crystal & symmetry & system & functional & remark & highest phonon wavenumber at q = 0 (without LO–TO splitting) [cm^-1] & measured \\
\hline
Ga2AlP2As & P3m1 & - & MACE-MPA-0+D3(BJ) (machine-learned potential) & without LO-TO splitting & 426 & - \\
alpha-quartz BeF2 & - & - & DFT-r2SCAN & without LO-TO splitting & 861 & - \\
BeCdSi2P4 & I-4 & at 4 GPa & DFT-PBE & without LO-TO splitting & 544 & - \\
CuInSe2 (copper indium selenide) & C2/m & - & DFT-PBE & without LO-TO splitting & 162 & CuInSe2 (I-42d): highest zone-centre phonon = 212 cm⁻¹ (unpolarised far-infrared reflectivity) \\
Li2TaVO6 & R3 & - & MACE-MPA-0 (machine-learned potential) & without LO-TO splitting & 867 & - \\
KBiO3 & R-3c & - & SevenNet-l3i5 (machine-learned potential) & without LO-TO splitting & 600 & - \\
w-BN & P63mc & +2% biaxial strain in the (10-10) plane & DFT-PBE & without LO-TO splitting & 1085 & unstrained BN (hexagonal, AA' stacking, P63/mmc): highest zone-centre phonon = 1367 cm⁻¹ (infrared spectroscopy) \\
WS3 (tungsten sulfide) & Pm-3m & -1.2% biaxial strain in the (111) plane & rev-vdW-DF2 & without LO-TO splitting & 397 & - \\
TiHfSi (titanium hafnium silicide) & P63/mmc & - & DFT-PBE & without LO-TO splitting & 335 & - \\
Na3P (sodium phosphide) & Fm-3m & on the lattice of Na3As & DFT-PBEsol & without LO-TO splitting & 183 & - \\
NiMn2SnO6 (nickel manganese tin oxide) & R3 & - & MACE-MPA-0 (machine-learned potential) & not the ground state; without LO-TO splitting & 576 & - \\
1T-NbSe2 & P-3m1 & -1.5% biaxial strain in the (0001) plane & optB88-vdW & without LO-TO splitting & 301 & - \\
ordered Mg0.5Zn0.5In2O4 & F-43m & - & DFT-PBE & without LO-TO splitting & 560 & - \\
LiAlS2 (lithium aluminum sulfide) & R-3m & - & PET-OMat-S (machine-learned potential) & without LO-TO splitting & 461 & - \\
AlCd2 intermetallic & I4/mmm & - & DFT-PBE & without LO-TO splitting & 244 & - \\
Sb2SeTe2 & - & two-dimensional structure & PET-OMat-S (machine-learned potential) & without LO-TO splitting & 175 & - \\
hexagonal GaN & - & -1.5% biaxial strain in the (0001) plane & DFT-PBE & without LO-TO splitting & 669 & unstrained GaN (P63mc): highest zone-centre phonon = 692 cm⁻¹ (300 K, inelastic x-ray scattering) \\
Ge5Si & Imm2 & -2% uniaxial strain along [100] & PET-MAD-S 1.6 (machine-learned potential) & without LO-TO splitting & 391 & - \\
CdZn5S3Se3 & P3m1 & - & MACE-MPA-0 (machine-learned potential) & without LO-TO splitting & 308 & - \\
ScBiO2Se & I4mm & - & MACE-MPA-0+D3(BJ) (machine-learned potential) & without LO-TO splitting & 500 & - \\
Li2CuSb (lithium copper antimonide) & F-43m & - & DFT-r2SCAN & without LO-TO splitting & 360 & - \\
CaMgHfGe2 & Cmmm & - & DFT-PBEsol & without LO-TO splitting & 288 & - \\
InGaAlP3 (indium gallium aluminum phosphide) & P3m1 & +1% biaxial strain in the (0001) plane & DFT-PBEsol & without LO-TO splitting & 432 & - \\
Ag2CuSn intermetallic & Pmm2 & - & PET-OMAD-S (machine-learned potential) & without LO-TO splitting & 181 & - \\
InNa2AgO2 (indium sodium silver oxide) & I4mm & - & PBE+D3 & without LO-TO splitting & 504 & - \\
GaTe & - & sheet & DFT-PBEsol & without LO-TO splitting & 283 & - \\
ordered CoPtSi0.5Ge0.5 & P3m1 & - & PET-OMat-S (machine-learned potential) & without LO-TO splitting & 376 & - \\
PtNi3Ge4 (platinum nickel germanide) & Cmmm & - & DFT-PBEsol & without LO-TO splitting & 215 & - \\
α-SnO & P4/nmm & -2.25% biaxial strain in the (001) plane, other dimensions held & PBE+D3 & without LO-TO splitting & 511 & - \\
Sr3NbHf2O9 (strontium niobium hafnium oxide) & P4/mmm & - & SevenNet-l3i5 (machine-learned potential) & without LO-TO splitting & 701 & - \\
AuIn intermetallic & P4/mmm & - & DFT-PBEsol & without LO-TO splitting & 96 & - \\
Fe2MnNiB2 (iron manganese nickel boride) & Fmm2 & - & PET-OMat-S (machine-learned potential) & without LO-TO splitting & 532 & - \\